Simulation summary

* Cl (chlorine) (#14): QSGW theoretical minimum direct band gap 6.323 eV
* Ca<sub>2</sub>NH (calcium nitride hydride) (#164): HSE06 theoretical minimum direct band gap 2.730 eV
* LiRbK<sub>2</sub>OI<sub>2</sub> (#107): PBEsol0 theoretical minimum direct band gap 3.676 eV
* wurtzite ZnTe (P63mc): HSE06 theoretical minimum direct band gap 2.265 eV [expt.: ZnTe (P63mc): band gap 2.3 eV (nanostructure, micro-photoluminescence of single nanowires at room temperature)]
* Na<sub>2</sub>TaSBr<sub>5</sub> (#107): PBEsol theoretical minimum direct band gap 1.435 eV
* β-copper mercury iodide (#121), +1.5% uniaxial deformation along [001]: RS-DDH theoretical minimum direct band gap 2.054 eV [expt.: Cu2HgI4 (I-42m): band gap 1.96 eV (film, optical measurement)]
* RbNa<sub>2</sub>CuO<sub>2</sub> (#107), using the KNa<sub>2</sub>CuO<sub>2</sub> cell parameters: r²SCANh theoretical minimum direct band gap 3.413 eV
* MgGa<sub>2</sub>SiN<sub>4</sub> (#121), (001) biaxial strain, ε<sub>∥</sub> = +3%, ε<sub>⊥</sub> = 0: r²SCAN0 theoretical minimum direct band gap 4.789 eV
* BaSrCa<sub>2</sub>O<sub>2</sub>Te<sub>2</sub> (#156): HSE06 theoretical minimum direct band gap 2.741 eV
* Sb<sub>4</sub>S<sub>5</sub> (#4), at 2 GPa: HSE06+D3(BJ) theoretical minimum direct band gap 1.858 eV
* Ba<sub>4</sub>P<sub>2</sub>ClBr (#10): LDA theoretical minimum direct band gap 1.083 eV
* InAlO<sub>3</sub> (#160), +1.5% [11-20] uniaxial strain, lateral dimensions fixed: LDA theoretical minimum direct band gap 2.303 eV
* AgTlTe (Pnma), +0.8% biaxial strain in the (001) plane: r2SCAN theoretical minimum direct band gap 0.981 eV
* InGa<sub>4</sub>Sb<sub>5</sub> (#160), +1.2% (0001) biaxial strain: r2SCAN (remark: doubtful: the gap is so narrow that the bands may be crossed or inverted) theoretical minimum direct band gap 0.070 eV
* Zn<sub>2</sub>AlBiO<sub>6</sub> (#146), -2% (11-20) biaxial strain: HSE06 theoretical minimum direct band gap 2.603 eV
* α-NaFeO2-type SrHfN2 (R-3m), -1% biaxial strain in the (0001) plane: HSEsol theoretical minimum direct band gap 1.721 eV
* double perovskite K<sub>2</sub>LiScF<sub>6</sub>: optPBE-vdW theoretical minimum direct band gap 6.774 eV
* In<sub>3</sub>AlP<sub>4</sub> (#121), -1.6% (100) biaxial strain: HISS+SOC theoretical minimum direct band gap 2.428 eV [expt.: In3AlP4 (alloy, P63mc): band gap 2.05 eV (nanostructure, 300 K, cathodoluminescence)]
* CuGaC<sub>4</sub>N<sub>4</sub> (#215), +1.5% uniaxial deformation along [111]: r2SCAN theoretical minimum direct band gap 3.425 eV
* EuMnSbF (#59), at 1.5 GPa: SOGGA11-X theoretical minimum direct band gap 2.839 eV, highest spin moment of any atom 6.755 μ_B
* Pb<sub>5</sub>Se<sub>4</sub>Te (#166), +2% (0001) biaxial strain: HSE06 theoretical minimum direct band gap 0.905 eV, E(ε) − E(0) 5.402 meV per atom, ⟨σ<sub>∥</sub>⟩ (tension positive) 1.397 GPa
* MgCa<sub>3</sub>O<sub>4</sub> (#47): r2SCAN theoretical minimum direct band gap 4.547 eV
* Cu2SnBr6 (R-3), at 8 GPa: LDA theoretical minimum direct band gap 0.588 eV
* Tl<sub>2</sub>CdZnF<sub>6</sub> (#123), at 8 GPa: r2SCAN theoretical minimum direct band gap 4.451 eV
* InAl5N4As2 (R3), +2.4% biaxial strain in the (0001) plane: mBJ theoretical minimum direct band gap 2.255 eV
* Ga6AlP3As4 (R3m): PBEsol theoretical minimum direct band gap 0.945 eV
* ScAlN<sub>2</sub> (#123): WC theoretical minimum direct band gap 0.622 eV
* ScAgS2 (P-3m1), on the lattice of ScAgSe2: r²SCAN+rVV10 theoretical minimum direct band gap 1.949 eV
* SrO<sub>3</sub> (#41): PBEsol theoretical minimum direct band gap 2.170 eV
* Cs<sub>4</sub>ZnP<sub>2</sub> (#166), (0001) biaxial strain, ε<sub>∥</sub> = +1.6%, ε<sub>⊥</sub> = 0: HISS+SOC theoretical minimum direct band gap 1.864 eV
* Ti<sub>2</sub>Pt<sub>2</sub>PbSi (#160): r2SCAN theoretical minimum direct band gap 1.177 eV
* Mg2InAl3O8 (R-3m): GW (G0W0 from HSE06) theoretical minimum direct band gap 6.516 eV